Calculated properties

r2SCAN run on LaY₂Tl₃S₃TeSe₂ [Cm] finished: static permittivity = 22.1
r2SCAN run on AlTaO₄ [C2/c] (remark: doubtful) finished: static permittivity = 20.6
PBEsol run on Rb₂LiScF₆ [Fm3̄m] finished: static permittivity = 10.2
PBEsol run on GeO₂ [Ima2], -1% [100] uniaxial strain finished: static permittivity = 4.4 [experiment: unstrained GeO2 (P42/mnm): static permittivity = 14.5 (single crystal, in the basal plane, infrared reflectance)]
r2SCAN run on Ga2Sc3N5 [R3m] finished: static permittivity = 11.9
PBEsol run on BeZn₃Se₄ [Pm], biaxially strained by +1.6% in the (010) plane finished: static permittivity = 9.7
PBEsol run on Sc₂InYN₄ [P2/m] (remark: doubtful) finished: static permittivity = 52.4
r2SCAN run on In₂Al₅P₃As₄ [R3m] finished: static permittivity = 10.7
r2SCAN+D3(BJ) run on K₂CaSnO₄ [P2/m] finished: static permittivity = 10.4
r2SCAN run on Ba₂La₂O₂S₃ [C2/m] finished: static permittivity = 15.3
r2SCAN run on Bi2In2S5O [P1], -2.25% biaxial strain in the (010) plane, other dimensions held finished: static permittivity = 35.9
PBEsol run on Mg₃HfZr₂Ir₃Al₃ [Imm2] finished: static permittivity = 36.9
r2SCAN run on MgCd₃S₄ [P4̄3m] finished: static permittivity = 8.2
PBEsol run on Cs₂NaScH₆ [Fm3̄m] finished: static permittivity = 9.7
r2SCAN run on Mg₃CdTe₂S₂ [Cmm2] finished: static permittivity = 7.8
PBEsol run on BiMoN₃ [Pmc2₁] (remark: doubtful) finished: static permittivity = 62.1
PBEsol run on Ga₂Te₃ [I4₁md], biaxially strained by +0.75% in the (001) plane (remark: doubtful) finished: static permittivity = 10.8
PBEsol run on Fr₂CsK₃Br₆ [C2/m] finished: static permittivity = 5.8
PBEsol run on KNaZn₃O₄ [Cm] (remark: doubtful) finished: static permittivity = 10.9
PBEsol run on GaAl₂As₃ [Cmc2₁] (remark: doubtful) finished: static permittivity = 12.5
PBEsol run on KCdSbCl₆ [P312], biaxially strained by -3% in the (0001) plane finished: static permittivity = 10.5
r2SCAN run on Cd₂HfSnO₆ [R3], biaxially strained by +3% in the (0001) plane finished: static permittivity = 27.3
PBEsol run on NaCaAlH₆ [F4̄3m], with the lattice vectors of NaSrAlH₆ finished: static permittivity = 34.0
PBEsol run on Mg2CdZnSe4 [P-4m2], -2% biaxial strain in the (110) plane finished: static permittivity = 8.7
r2SCAN run on MgCd₃S₃Se [P3m1], pressurized to 1 GPa finished: static permittivity = 8.2
PBEsol run on Al₂S₂Se [Immm] finished: static permittivity = 24.2
PBEsol run on Li₄CuNCl₂ [Immm] (remark: doubtful) finished: static permittivity = 9.4
PBEsol run on NaAcPb₂Se₄ [I4/mmm] (remark: doubtful) finished: static permittivity = 76.1
r2SCAN run on Mg₂ScTaO₆ [R3], biaxially strained by -0.75% in the (0001) plane finished: static permittivity = 17.3
r2SCAN run on Rb₂ZrCl₄Br₂ [I4/mmm], with the lattice vectors of Rb₂TiCl₄Br₂ finished: static permittivity = 7.2
PBEsol run on SrMgSSe [R3m] finished: static permittivity = 14.0
r2SCAN run on CaLa₂SnO₆ [R3] finished: static permittivity = 24.9